Simulation summary

DFT-PBE gives L12 Fe3Pt in Pm-3m (at 6 GPa) an a of 3.695 angstrom, a D_calc of 11.93 g/cm3, a mean nearest-neighbor separation of 2.613 angstrom, a min. Fe–1NN distance of 2.613 angstrom, a maximum first-shell Fe–neighbour separation r_max of 2.613 angstrom and a (V − V_0)/V_0 of -2.929 %. Experimentally, Fe3Pt (Pm-3m) at ambient pressure has a = 3.73 Å (diffraction).
WC gives VNiSi in F-43m a density of electronic states g(E) within roughly 0.2 eV on either side of the Fermi level of 1.319 states/eV per atom, a Fermi-surface average of v_F of 1.442 10⁵ m/s, a spin polarization around the Fermi energy of 78.42 % and a largest local magnetic moment (spin contribution) of 0.692 μ_B.
DFT-PBE predicts that ZrMoN2 in P-3m1 has a formation energy per atom of -0.84 eV atom⁻¹.
PBE0@PBE gives RbO4Cl in F-43m a calculated bandgap of 7.79 eV.
DFT-PBE predicts that PdPtS2 in Pmmm (Pmmm configuration, 67% heteroatomic pairs) has a cell volume per atom of 19.2 Å^3/atom.
PBEsol+D3 gives KO3Br in R3m (-2% biaxial strain in the (0001) plane) (remark: doubtful: it relaxed to a cell whose proportions differ from the given one's by over 8%) a cell volume per atom of 15.4 Å^3/atom. Measurements on unstrained KO3Br (R3m) find a volume of 16.95 Å³/atom (diffraction).
PET-MAD-S 1.6 (machine-learned potential) gives β-Sn3N4 in P63/m a formation energy per atom of 0.20 eV atom⁻¹.
PET-OMat-S (machine-learned potential) predicts that wurtzite CuCl in P63mc has a cell volume per atom of 19.7 Å^3/atom. In the lab, CuCl (P63mc) shows a volume of 21.25 Å³/atom (diffraction).
DFT-PBE gives Ge3Si5 in Cmm2 a maximum first-shell Ge–neighbour separation r_max of 2.464 angstrom.
GFN1-xTB (tight binding) predicts that B2NAs in R3m has a cell volume per atom of 9.7 Å^3/atom.
DFT-r2SCAN predicts that Hf5N5O2 in C2/m (-1% axial strain in the [010] direction) has a density of electronic states g(E) within roughly 0.4 eV on either side of the Fermi level of 0.097 states/eV per atom, an E_strained − E_unstrained of 2.001 meV/atom and an axial stress under uniaxial loading (tensile positive) of -5.430 GPa.
rev-vdW-DF2 gives Cu2WS2Se2 in P2 (+3% axial strain in the [010] direction) an a of 5.321 angstrom, a unit-cell edge length b of 5.611 angstrom, a cell parameter along the c axis of 5.439 angstrom, a D_calc of 5.450 g/cm3, a mean nearest-neighbor separation of 2.305 angstrom and a min. Cu–1NN distance of 2.300 angstrom.